YRhC in P4_2/mmc | r2SCAN meta-GGA | c33: 160.4 GPa | c44: 41.47 GPa | Poisson's ratio (Voigt–Reuss–Hill average): 0.318 | longitudinal wave velocity of the polycrystalline aggregate: 5.732 km s⁻¹ | transverse wave speed cT in a polycrystalline solid: 2.962 km s⁻¹ | θD from elastic constants: 388.1 K
Mn2Ta2CSi2 in I4/mmm | HSEsol | magnetization M: 0.5 μ_B/atom
Ag3Mn3VS8 in R-3m, on the lattice of Ag3Mn3VSe8 | PBEsol+DMFT | theoretical band-gap energy: 0.0 eV
TiNbO4 in I-4m2, keeping the HfNbO4 lattice | r2SCAN meta-GGA | average nearest-neighbor distance: 2.034 Å | average of the 6 shortest interatomic distances from the Ti site: 2.078 Å
Rb2CaSe2O8 in R-3m | r2SCAN meta-GGA | Hill-averaged shear modulus GH: 22.33 GPa | aggregate Young's modulus Y (VRH): 57.66 GPa | c11: 75.41 GPa | c12: 36.30 GPa | c13: 25.98 GPa
LaFCl2 in R3m, uniaxial strain ε = +1% along [1-100] | rev-vdW-DF2 | directional harmonic mean hole mass ⟨1/mh*⟩⁻¹: 1.114 m0 | total energy per atom referenced to zero strain: 0.573 meV per atom | σ (uniaxial, tension positive): 0.766 GPa
Hf4ZnGaN2 in P-6m2, uniaxial strain ε = +1% along [11-20] | BEEF-vdW | average DOS within approximately ±0.2 eV of the Fermi level: 0.311 states/eV per atom
Al2SnS in I-42d | HSE06 hybrid DFT | cell volume per atom: 25 Å3/atom
In2NbVO8 in P2 | CHGNet 0.3.0 (machine-learned potential) (remark: without LO-TO splitting) | highest optical phonon frequency at Γ: 694 cm^-1
RuRhCo in Pmm2 | DFT-LDA (remark: doubtful: it includes the strain energy of another functional's geometry) | enthalpy of formation: 0.1 eV atom⁻¹
CsTlMnCl4Br2 in I-4m2 | TASK | magnetization M: 0.3 μ_B/atom
YCuPb in P6_3/mmc | HSE06 hybrid DFT | enthalpy of formation: -0.5 eV atom⁻¹
ZrNi2Si2 in I4/mmm, (001) biaxial strain, ε = +2% | r2SCAN meta-GGA | cell volume per atom: 14 Å3/atom [experiment: unstrained ZrNi2Si2 (I4/mmm): volume 13.61 Å³/atom (diffraction)]
C10H6F6N2O2 in P-1, under 6 GPa pressure | r²SCAN+D4 (remark: doubtful: the cell isn't fully relaxed) | CBM effective mass: 1.66 m0
Pd2Se3 in Cmcm | r2SCAN meta-GGA | theoretical min. direct gap: 0.406 eV
CuSn3O4 in P4mm, (001) biaxial strain, ε = +2% | rev-vdW-DF2 | cell volume per atom: 17 Å3/atom